Task: estimate the r²SCAN result for BeCu2SiS4 in No. 121.
Answer: total (electronic + ionic) dielectric constant 8.6

Q: What does AM05 give for NaLi2BrI2 in I4/mmm (at 4 GPa)?
A: The total (electronic + ionic) dielectric constant is 9.0.

Q: What does r²SCAN give for Li2CdI4 in P-42m (+2.4% biaxial strain in the (001) plane, other dimensions held)?
A: The total (electronic + ionic) dielectric constant is 5.6.

Q: What does r2SCAN+D4 give for LiSbO2 in No. 15?
A: The total (electronic + ionic) dielectric constant is 8.9.

Task: estimate the PBEsol result for Cs3KLi2P2 in No. 6 (remark: doubtful).
Answer: total (electronic + ionic) dielectric constant 15.7

Q: What does PBEsol give for NaScPb2O6 in R3 (-0.5% biaxial strain in the (10-10) plane) (remark: doubtful)?
A: The total (electronic + ionic) dielectric constant is 16.1.

Task: estimate the PBEsol result for Ga2Al4P3As3 in No. 156 (remark: doubtful).
Answer: total (electronic + ionic) dielectric constant 11.9

Task: estimate the r²SCAN result for CuInGeS4 in No. 82 (+2% biaxial strain parallel to (100)).
Answer: total (electronic + ionic) dielectric constant 9.6

Q: What does r²SCAN give for BaRhO6I in P312 (+6.75% shear strain between [11-20] and [0001])?
A: The total (electronic + ionic) dielectric constant is 10.8.

Q: What does LDA give for AlP (aluminum phosphide) in No. 136 (+1.5% biaxial strain parallel to (100))?
A: The total (electronic + ionic) dielectric constant is 10.6.
Measurements on unstrained AlP (F-43m) find a static permittivity of 9.8 (compilation).

Task: estimate the PBEsol result for rock salt sodium chloride (+2.4% biaxial strain parallel to (110)).
Answer: total (electronic + ionic) dielectric constant 6.7
In the lab, unstrained NaCl (rocksalt, Fm-3m) shows a static permittivity of 5.9 (at 1 kHz).

Q: What does PBEsol give for NaBa2AgBr6 in No. 146 (at 1 GPa)?
A: The total (electronic + ionic) dielectric constant is 7.8.

Task: estimate the r2SCAN+D4 result for Cs3KRb2Au3Cl3 in No. 8.
Answer: total (electronic + ionic) dielectric constant 5.6

Task: estimate the PBEsol result for GaAl5P5As in No. 8 (-1% biaxial strain parallel to (001)).
Answer: total (electronic + ionic) dielectric constant 11.0

Q: What does r²SCAN give for In2Te5 (diindium pentatelluride) in No. 87 (-3% biaxial strain parallel to (001))?
A: The total (electronic + ionic) dielectric constant is 21.8.

Q: What does r²SCAN give for BeMg3S3Se in No. 160?
A: The total (electronic + ionic) dielectric constant is 8.0.

Task: estimate the PBEsol result for MgLi2SiTe4 in No. 121 (+1% [100] uniaxial strain).
Answer: total (electronic + ionic) dielectric constant 8.6

Q: What does PBEsol give for Ba3SrSbBr5 in No. 44?
A: The total (electronic + ionic) dielectric constant is 9.4.

Q: What does r²SCAN give for K2InTlI6 in R3?
A: The total (electronic + ionic) dielectric constant is 10.1.

Q: What does r²SCAN give for CaPtAs2O8 in No. 12 ((001) in-plane biaxial strain of +2%, no out-of-plane cell relaxation)?
A: The total (electronic + ionic) dielectric constant is 11.5.

Q: What does r²SCAN give for MgTe (magnesium telluride) in No. 136 (at 1.5 GPa)?
A: The total (electronic + ionic) dielectric constant is 6.9.
When MgTe (β, wurtzite, P63mc) at ambient pressure is measured, the static permittivity is 6.1.

Q: What does r²SCAN give for Ra2LaSbO6 in R-3 (on the lattice of Ra2LaBiO6) (remark: doubtful)?
A: The total (electronic + ionic) dielectric constant is 33.0.

Q: What does PBEsol give for Mg2Cd2STe3 in No. 8 (-2.4% biaxial strain parallel to (001)) (remark: doubtful)?
A: The total (electronic + ionic) dielectric constant is 9.4.

Task: estimate the PBEsol result for Be2Zn3CdS4Te2 in No. 1.
Answer: total (electronic + ionic) dielectric constant 10.1